Simulation summary

1. rhombohedral KClF<sub>6</sub> [R-3, rhombohedral], +0.75% uniaxial strain along [11-20]: HISS theoretical band gap E<sub>g</sub> 4.90 eV
2. TaTi3C2 [Pm]: DFT-r2SCAN theoretical band gap E<sub>g</sub> 0.00 eV
3. trigonal Sr<sub>3</sub>Ag<sub>2</sub>Mg<sub>2</sub>P<sub>4</sub> [P-3m1, trigonal]: DFT-HSE06 theoretical band gap E<sub>g</sub> 0.85 eV
4. trigonal Ga<sub>4</sub>N<sub>3</sub>Sb [P3m1, trigonal]: DFT-HSE06 theoretical band gap E<sub>g</sub> 0.00 eV
5. monoclinic ZnCdInPN<sub>4</sub> [Pc, monoclinic]: TASK theoretical band gap E<sub>g</sub> 1.71 eV
6. ZnMoF6 [R-3]: evGW0@r2SCAN theoretical band gap E<sub>g</sub> 4.08 eV
7. orthorhombic Y<sub>2</sub>Ni<sub>2</sub>Ga [Immm, orthorhombic]: HISS theoretical band gap E<sub>g</sub> 0.00 eV
8. MoSi2-type Zr2Pd [I4/mmm], +3% shear strain between [110] and [001]: DFT (LDA) theoretical band gap E<sub>g</sub> 0.00 eV
9. Cd2Pb2SnS5 [R3m]: DFT-HSE06 theoretical band gap E<sub>g</sub> 1.08 eV
10. tetragonal InSbO<sub>4</sub> [I4<sub>1</sub>/amd, tetragonal], on the lattice of InPO4: DFT-HSE06 theoretical band gap E<sub>g</sub> 3.76 eV
11. Mg3V2O8 [R-3m]: revM11 theoretical band gap E<sub>g</sub> 10.90 eV [expt.: Mg3V2O8 (Cmce): optical gap = 3.85 eV (fundamental absorption boundary, optical absorption)]
12. cubic Ag<sub>3</sub>SO<sub>4</sub>F [P-43m, cubic], at 8 GPa: HISS theoretical band gap E<sub>g</sub> 3.51 eV
13. rhombohedral ordered In<sub>0.6</sub>Ga<sub>0.4</sub>P<sub>0.6</sub>Sb<sub>0.4</sub> [R3m, rhombohedral]: DFT-HSE06 theoretical band gap E<sub>g</sub> 0.00 eV
14. zincblende MgTe: B1WC theoretical band gap E<sub>g</sub> 3.23 eV [expt.: band gap = 3.6 eV]
15. PbSi7 [P3m1]: DFT (LDA) theoretical band gap E<sub>g</sub> 0.00 eV
16. tetragonal ordered AuMg<sub>0.5</sub>Zn<sub>0.5</sub> [P4/mmm, tetragonal]: DFT-HSE06 theoretical band gap E<sub>g</sub> 0.00 eV